DFT results

Ba2In2O5 (space group Ima2) / HSEsol+SOC / computed band gap E_g 2.17 eV [experiment: optical gap 2.94 eV (at an unstated temperature, by diffuse reflectance spectroscopy, on a polycrystal)]
SnS (tin monosulfide) (space group P3m1, trigonal), +1.5% equibiaxial strain in (0001), other strain components zero / HSE06 / computed band gap E_g 0.85 eV [experiment: unstrained SnS (orthorhombic, Pnma): band gap 1.08 eV]
BeCdSeTe (space group Cc) / LDA (remark: doubtful: it includes the strain energy of another functional's geometry) / heat of formation -0.48 eV/atom
Ta3Cr (space group P4/mmm, tetragonal), +2% (100) biaxial strain / HSE06 / computed band gap E_g 0.00 eV
CaF2-type nickel disilicide / OFR2 / V/N 13.0 Å³ per atom [experiment: volume 13.17 Å³/atom (diffraction)]
Sr3V2O8 (strontium orthovanadate) (space group R-3m, rhombohedral), -1.2% (0001) biaxial strain / r²SCAN / V/N 13.8 Å³ per atom [experiment: unstrained Sr3V2O8 (R-3m): volume 14.10 Å³/atom (diffraction)]
NiPdAu2In8 (space group I4/mmm) / LDA (remark: doubtful: it includes the strain energy of another functional's geometry) / heat of formation -0.28 eV/atom
Na2MoO2Te2 (space group C2/c) / r²SCAN / heat of formation -1.32 eV/atom
Ti6O (space group P-31m), +2% biaxial strain in the (11-20) plane / r²SCAN / V/N 15.6 Å³ per atom [experiment: unstrained Ti6O (P-31m): volume 15.43 Å³/atom (diffraction)]
zircon-type lutetium phosphate, external pressure of 8 GPa / BEEF-vdW / computed band gap E_g 6.42 eV [experiment: LuPO4 (I41/amd) at ambient pressure: band gap 8.3 eV]
Sn4Si3Ge3 (space group Cm, monoclinic) / GFN1-xTB (tight binding) / V/N 26.3 Å³ per atom
HfZr2S2Se2Te2 (space group Cm, monoclinic) / r²SCAN+D3(BJ) / crystal density 5.747 g/cm3 / mean distance to the closest neighbouring atom 2.654 Å / lattice parameter a 14.91 Å / lattice parameter b 3.778 Å / c-axis lattice parameter 8.972 Å / angle β between the conventional lattice vectors a and c 106.6 deg